Computed values

stibiocolumbite (NbSbO4) / HSE06+D3 / theoretical least direct gap 3.76 eV [measured: band gap = 3.12 eV (powder)]
rhombohedral B4C (space group R-3m), on the r2SCAN structure / G0W0 from HSE06 / theoretical least direct gap 2.88 eV [measured: band gap = 2.09 eV (boron carbide, exact stoichiometry not stated; later revised value)]
Ag7AsS6 (space group P213), on the r2SCAN structure / HSE06 with spin-orbit coupling / theoretical least direct gap 1.45 eV
CsHoZnTe3 (space group Cmcm, #63), structure from r2SCAN with the rVV10 vdW correction / DD-r2SCANH (remark: 4f levels left out) / theoretical least direct gap 2.55 eV [measured: band gap = 2.12 eV (approximate value)]
Ga4SnS7 (space group Pc, #7) / B3LYP / theoretical least direct gap 3.47 eV [measured: band gap = 3.1 eV]
AuTeI (space group P21/c, #14) / vdW-DF3-opt2 / theoretical least direct gap 0.77 eV [measured: optical gap = 0.9 eV (approximate value, spectral reflectance)]
RbPb2Cl5 (space group P21/c) / revPBE+D3 / theoretical least direct gap 3.85 eV [measured: band gap = 4.83 eV (monoclinic)]
tetragonal CsPb2Br5, structure from r2SCAN with the rVV10 vdW correction / DD-RSH-CAM with spin-orbit coupling / theoretical least direct gap 4.35 eV
α-Ge / r2SCANh / theoretical least direct gap 0.88 eV
sulvanite (Cu3VS4) / HSE06 / theoretical least direct gap 2.39 eV
monoclinic ZnAs2, using the r²SCAN-relaxed structure / G0W0 from r2SCAN / theoretical least direct gap 1.00 eV [measured: band gap = 0.98 eV (300 K, exciton line in transmission plus binding energy)]
Ba3Bi2TeO9 (space group P-3c1, #165), using the r²SCAN-relaxed structure / G0W0 from r2SCAN, plus r2SCAN's shift by spin-orbit coupling / theoretical least direct gap 2.92 eV
PbVO2(SeO3)F (space group Pbca) / SCAN / theoretical least direct gap 3.04 eV
KIn(TeO3)2 (space group Pnma, #62), using the r²SCAN-relaxed structure / B3LYP / theoretical least direct gap 4.55 eV
kotoite-type Ni3(BO3)2 / PBE+D3 (remark: D3 may have made this false) / theoretical least direct gap 1.14 eV
Tl3AsS4 (space group Pnma, #62) / B3LYP (remark: it relaxed far from the starting structure) / theoretical least direct gap 3.34 eV [measured: band gap = 1.8 eV]
diamond cubic Si (space group Fd-3m), on the r2SCAN structure / G0W0 from HSE06 / theoretical least direct gap 3.59 eV [measured: smallest direct gap = 3.48 eV]
La2O2Te (space group I4/mmm) / LAK / theoretical least direct gap 2.65 eV
carlinite (Tl2S), structure from r2SCAN with the rVV10 vdW correction / CAM-B3LYP / theoretical least direct gap 3.79 eV [measured: band gap = 1.12 eV (anti-CdI2-type superstructure, optical absorption)]
TlGaTe2 (space group I4/mcm, #140) / SCAN / theoretical least direct gap 0.78 eV
LiCu3TiS4 (space group P-43m), on the r2SCAN structure / CAM-B3LYP / theoretical least direct gap 5.83 eV
orthorhombic LaFeO3 (space group Pnma, #62) / HSE06 / theoretical least direct gap 3.64 eV
KAg2SbS3 (space group P-1, #2), using the r²SCAN-relaxed structure / B3LYP / theoretical least direct gap 3.03 eV
SbSeI (space group Pnma), on the r2SCAN+rVV10 structure / B3LYP / theoretical least direct gap 2.44 eV